ScSbSTe2 (No. 8), 2D sheet, N = 2 layers; HSEsol (remark: doubtful: the step to a band edge, which was taken from another method's bands, may not hold here); ionization potential: 4.91 eV
PbCdSSe (R3m), (11-20) surface, 4.2 Å film; PBE0@PBE; ionization potential: 6.23 eV
GaAl2As3, (010)-cut slab, approximately 12 Å thick, {110} in cubic notation, with phosphorus replacing the outermost arsenic; HSE06@PBE; ionization potential: 5.66 eV
ordered HfS0.75Te0.25Se, 2D sheet; hybrid DFT (HSE06); ionization potential: 5.50 eV
HfO2 (P42/nmc), (100) surface, 3.6 Å film; DFT (PBEsol); ionization potential: 6.10 eV
ordered Ga0.4Al0.6P0.8As0.2 (No. 8), (010) face, 3.9 Å thick; DFT (PBEsol); ionization potential: 5.78 eV
BiPO4 (No. 63), (001) face, 10.8 Å thick; HSE06@PBE; ionization potential: 8.28 eV
ordered Sn0.25Ge0.75 (No. 160), (11-20) face, 6.3 Å film with H-terminated surfaces; PBE+D3; ionization potential: 4.69 eV
rhombohedral Sb2Se3, 2D sheet, N = 3 layers; r²SCAN+D3(BJ); ionization potential: 5.26 eV [lab value: Sb2Se3 (orthorhombic, Pbnm setting, Pnma): ionisation energy 5.13 eV ((100) face, XPS valence band edge and secondary electron cut-off)]
HfSSe (No. 11), 2D sheet, N = 2 layers; DFT (r2SCAN); ionization potential: 6.08 eV
InScZnO4 (No. 160), (11-20) face, 5.1 Å thick; DFT (PBE); ionization potential: 5.22 eV
ordered Mo0.5W0.5Te2 (No. 12), 2D sheet, 1 layer thick; DFT-LDA; ionization potential: 5.11 eV